First-principles data

[PBE+D3(BJ)] AlCl₃ [C2/m], P = 2 GPa (remark: without LO-TO splitting): ω_max(Γ) = 448 cm-1
[LDA] WMoS₃Te [P3m1], applied [11̄00]–[0001] shear of +1.5% (remark: doubtful): average electron effective mass = 0.55 m_e
[rSCAN] HgIn [R3̄m], -2.25% isotropic strain within the (0001) plane: N(E) within ~0.2 eV of EF = 0.432 states/eV per atom, mean Fermi velocity ⟨vF⟩ = 12.55 10⁵ m/s
[HSEsol] TiSiO₄ [C2]: calculated E_gap = 5.47 eV
[PBE] Heusler LiPd₂Ge: N(E) within ~0.2 eV of EF = 0.462 states/eV per atom, mean Fermi velocity ⟨vF⟩ = 6.973 10⁵ m/s, Drude ħω_p (rms average over x, y and z) = 6.784 eV, orientationally averaged ρλ figure of merit = 8.115 10⁻¹⁶ Ω m²
[PBE] SrMg4Ti [P-6m2] (remark: doubtful: it includes the strain energy of another functional's geometry): formation enthalpy = 0.18 eV/atom
[PET-MAD-S 1.6+D3(BJ) (machine-learned potential)] wurtzite AlN [P63mc], on the lattice of GaN: C44 = 108.6 GPa, Poisson's ratio νH in the Hill approximation = 0.170, longitudinal sound velocity vl (polycrystalline) = 10.05 km/s, isotropic aggregate VS = 6.337 km/s, θD from elastic constants = 926.1 K [measured: unstrained AlN (P63mc): Poisson's ratio 0.25 (ceramic, hot-pressed), longitudinal speed of sound 10.92 km/s (single crystal, average of measured single-crystal elastic constants); unstrained AlN (hexagonal, P63mc): C44 118 GPa (single crystal, 298 K); unstrained AlN (wurtzite, P63mc): transverse speed of sound 6333 m/s, Debye temperature 1150 K]
[PBE] LiCaP [P6̄2m]: formation enthalpy = -1.06 eV/atom
[r2SCAN] AuTlSe₂ [I4̄m2], +1% isotropic strain within the (001) plane: strain along the (001) plane normal = -1.363 %
[vdW-DF2] ordered W₀.₅Mo₀.₅O₃ [Amm2]: V/N = 15.0 Å³ per atom
[r2SCAN] KYPt₂As₂ [Pmm2], same cell size and shape as KYPt₂Sb₂: N(E) within ~0.2 eV of EF = 0.500 states/eV per atom
[revPBE+D3] CaCdCl₄, nanosheet, uniaxially strained in-plane by +3%, normal to a shortest lattice vector, remaining dimensions unchanged: E_vac − E_CBM = 4.02 eV
[PBEsol] SnSSe, nanosheet, biaxial in-plane strain ε = +4.8%: lowest zone-centre optic mode frequency (negative when imaginary) = 128.5 cm-1
[PBEsol] HfVO₄ [P2₁/c]: lattice parameter along the a axis = 5.522 angstrom, cell length b = 4.692 angstrom, cell parameter along the c axis = 5.542 angstrom, crystallographic density Dx = 7.398 g/cm3, mean nearest-neighbor separation = 1.937 angstrom, conventional unit cell angle β = 113.5 deg
[PBE] ordered Mg₀.₈Zn₀.₂S [C2/m]: isotropic aggregate VS = 4.015 km/s, θD from elastic constants = 509.4 K
[PBEsol] In₂GaSb₂P [Imm2]: V/N = 29.3 Å³ per atom
[PBE] Ti2TaVSi4 [Pmm2]: N(E) within ~0.2 eV of EF = 0.615 states/eV per atom
[LDA (VWN)] fluorite-type PtSn₂: N(E) within ~0.2 eV of EF = 0.351 states/eV per atom
[BLYP] HfGeSi₂O₈ [P3m1]: average electron effective mass = 0.73 m_e
[LDA] TiWRh2 [P4/mmm], +1.6% biaxial strain in the (001) plane: calculated E_gap = 0.00 eV
[CHGNet 0.3.0 (machine-learned potential)] Ti₆CN₅ [P2/m], +1.6% isotropic strain within the (001) plane: V/N = 9.8 Å³ per atom
[rSCAN] ZrCl₃ [P6₃/mcm] (remark: doubtful: it includes the strain energy of another functional's geometry): formation enthalpy = -2.05 eV/atom [measured: ZrCl3 (phase not stated): formation enthalpy -171 kcal/mol (298 K)]
[MACE-MPA-0 (machine-learned potential)] alpha-Si₃N₄, -2.4% isotropic strain within the (0001) plane: elastic strain energy = 17.70 meV atom⁻¹, average of the two in-plane principal stresses (tension taken as positive) = -11.29 GPa
[PBEsol] W₄Mo₃ [C2/m]: formation enthalpy = 0.00 eV/atom